DFT results

Ag₂CdSn (P2₁/m, no. 11) by PET-MAD-S 1.6 (machine-learned potential) (remark: without LO-TO splitting) -> highest zone-center phonon frequency 149 cm⁻¹
PbZnTe₂ (P6₃mc, no. 186) by PET-OMat-S+D3(BJ) (machine-learned potential) (remark: without LO-TO splitting) -> highest zone-center phonon frequency 203 cm⁻¹
PtPdGeSi (Pmn2₁, no. 31) by MACE-MPA-0 (machine-learned potential) (remark: without LO-TO splitting) -> highest zone-center phonon frequency 340 cm⁻¹
HfTiN (Cmmm, no. 65) by PET-MAD-S 1.6 (machine-learned potential) (remark: without LO-TO splitting) -> highest zone-center phonon frequency 602 cm⁻¹
Hf₂S₃Se (Cm, no. 8) by PBEsol+D3(BJ) (remark: without LO-TO splitting) -> highest zone-center phonon frequency 327 cm⁻¹
Au₉HgSn₂ (C2, no. 5) by PET-OMat-S (machine-learned potential) (remark: without LO-TO splitting) -> highest zone-center phonon frequency 131 cm⁻¹
AuCuSn2 (P-6m2) by PET-OMat-S (machine-learned potential) (remark: without LO-TO splitting) -> highest zone-center phonon frequency 220 cm⁻¹
Fe₃Ni₂ (C2/m, no. 12) by MACE-MPA-0 (machine-learned potential) (remark: without LO-TO splitting) -> highest zone-center phonon frequency 230 cm⁻¹
BiSbSe₂Te (R3m, no. 160) by PET-OMAD-S+D3(BJ) (machine-learned potential) (remark: without LO-TO splitting) -> highest zone-center phonon frequency 183 cm⁻¹ [experiment: highest zone-centre phonon 186.6 cm⁻¹ (5 K, polarised Raman scattering)]
KYAl8 (C2/m) by PET-OMat-S (machine-learned potential) (remark: without LO-TO splitting) -> highest zone-center phonon frequency 379 cm⁻¹
Sn₂Si₃C₄Ge (R3m, no. 160) by MACE-MPA-0 (machine-learned potential) (remark: without LO-TO splitting) -> highest zone-center phonon frequency 742 cm⁻¹
YSc₂N₃ (P3̄m1, no. 164) by PET-OMat-S (machine-learned potential) (remark: without LO-TO splitting) -> highest zone-center phonon frequency 606 cm⁻¹
MgInAlO4 (R3m) by GGA-PBEsol (remark: without LO-TO splitting) -> highest zone-center phonon frequency 704 cm⁻¹
Sc₄AlN₅ (I4/mmm, no. 139) by SevenNet-0 (machine-learned potential) (remark: without LO-TO splitting) -> highest zone-center phonon frequency 731 cm⁻¹
La2YLuO6 (P3m1) by GGA-PBEsol (remark: without LO-TO splitting) -> highest zone-center phonon frequency 568 cm⁻¹
HfSiC₂ (P3m1, no. 156) by SevenNet-0 (machine-learned potential) (remark: without LO-TO splitting) -> highest zone-center phonon frequency 787 cm⁻¹
NbVAs₄ (Cm, no. 8) by PET-OMat-S (machine-learned potential) (remark: without LO-TO splitting) -> highest zone-center phonon frequency 287 cm⁻¹
Hf₄ZrN₅ (Immm, no. 71) by MACE-MPA-0 (machine-learned potential) (remark: without LO-TO splitting) -> highest zone-center phonon frequency 468 cm⁻¹
Zr₅C₂N₃ (C2/m, no. 12) by GGA-PBEsol (remark: without LO-TO splitting) -> highest zone-center phonon frequency 587 cm⁻¹
LaGeSi (I-4m2) by SevenNet-l3i5 (machine-learned potential) (remark: without LO-TO splitting) -> highest zone-center phonon frequency 334 cm⁻¹
Sn₂GeSeTe₂ (P3m1, no. 156) by GGA-PBEsol (remark: without LO-TO splitting) -> highest zone-center phonon frequency 157 cm⁻¹
IrCuAl2 (P4/mmm) by PET-MAD-S 1.6 (machine-learned potential) (remark: without LO-TO splitting) -> highest zone-center phonon frequency 381 cm⁻¹
Ti₂PtNiSi₂ (Pmn2₁, no. 31) by PET-OMat-S (machine-learned potential) (remark: without LO-TO splitting) -> highest zone-center phonon frequency 423 cm⁻¹
PbGe₅ (C2/m, no. 12) by PET-OMat-S (machine-learned potential) (remark: without LO-TO splitting) -> highest zone-center phonon frequency 263 cm⁻¹